Compound & Space group & System & Method & Remark & Average volume per atom [Å³ per atom] & expt. \\
\hline
hexagonal STeTi & P$\bar{6}$m2, hexagonal & external pressure of 6 GPa & r2SCAN+D3(BJ) & - & 20.3 & - \\
LaMn2Ge2N & Cmmm & +2% biaxial strain in the (001) plane & PBEsol & - & 15.1 & - \\
tetragonal Sc$_{2}$AlN$_{3}$ (scandium aluminum nitride) & I4/mmm, tetragonal & external pressure of 1.5 GPa & PBEsol & - & 10.3 & - \\
tetragonal BaPtSnGe$_{2}$ (barium platinum tin germanide) & I4mm, tetragonal & - & r2SCAN+SOC & - & 23.4 & - \\
kyawthuite (BiO$_{4}$Sb) & - & - & PBEsol & - & 13.4 & volume = 12.86 Å³/atom (293 K, diffraction) \\
tetragonal intermetallic La$_{3}$RhZn$_{2}$ & P4/mmm, tetragonal & - & HSE06 & - & 25.6 & - \\
monoclinic V$_{3}$GaO$_{8}$ (vanadium gallium oxide) & Cm, monoclinic & -3.6% uniaxial deformation along [010] & r2SCAN & - & 11.2 & - \\
monoclinic intermetallic TiTaAl$_{2}$ & P2/m, monoclinic & - & PET-MAD-S 1.6 (machine-learned potential) & - & 16.6 & - \\
cubic NiAlGe (nickel aluminum germanide) & F$\bar{4}$3m, cubic & external pressure of 8 GPa & N12 & - & 13.5 & - \\
rhombohedral Ag$_{2}$Br$_{6}$GeSn & R3, rhombohedral & -3% uniaxial deformation along [0001] & r2SCAN+SOC & - & 32.0 & - \\
rhombohedral LiAlS$_{2}$ (lithium aluminum disulfide) & R$\bar{3}$m, rhombohedral & - & r2SCAN & - & 15.8 & - \\
tetragonal intermetallic MgYScPd$_{2}$ & I$\bar{4}$m2, tetragonal & - & r2SCAN & - & 21.0 & - \\
monoclinic Lu$_{2}$Si$_{2}$O$_{7}$ (lutetium disilicate) & C2/m, monoclinic & external pressure of 12 GPa & PET-OMat-S (machine-learned potential) & - & 11.8 & Lu2Si2O7 (C2/m) at ambient pressure: volume = 12.51 Å³/atom (293 K, diffraction) \\
orthorhombic K$_{2}$Li$_{2}$SnTe$_{4}$ (potassium lithium tin telluride) & Fmm2, orthorhombic & (001)-plane biaxial strain: +3.6% & PBEsol & - & 32.5 & - \\
cubic FeGaGe (iron gallium germanide) & F$\bar{4}$3m, cubic & - & SCAN & - & 14.6 & - \\
Sn4ZrS9Te & P3m1 & - & HSE06+D3(BJ) & - & 22.4 & - \\
hexagonal intermetallic MgPd$_{2}$Ga & P6$_{3}$/mmc, hexagonal & - & HSE06 & - & 16.7 & - \\
L12 Co$_{3}$Ti & Pm$\bar{3}$m, cubic & (001)-plane biaxial strain: +1.5% & r2SCAN & doubtful & 11.6 & unstrained Co3Ti (Pm-3m): volume = 11.38 Å³/atom (diffraction) \\
4H-zinc(II) sulfide & P6$_{3}$mc, hexagonal & +1.2% uniaxial deformation along [11$\bar{2}$0] & r2SCAN & - & 19.7 & unstrained ZnS (4-layer polytype, P63mc): volume = 19.81 Å³/atom (diffraction) \\
chalcopyrite copper gallium selenide & - & - & LDA & - & 21.3 & volume = 21.76 Å³/atom (293 K, diffraction) \\
rhombohedral La$_{2}$RhSe (lanthanum rhodium selenide) & R$\bar{3}$m, rhombohedral & - & MACE-MPA-0 (machine-learned potential) & - & 28.3 & - \\
InGa2AlP3Sb & Cm & - & HSE06 & - & 23.7 & - \\
monoclinic intermetallic Au$_{2}$AgNiIn$_{2}$ & C2, monoclinic & (010)-plane biaxial strain: +1% & PBEsol & - & 18.0 & - \\
Sn2GeSiO8 & C2/m & - & LDA & - & 10.1 & - \\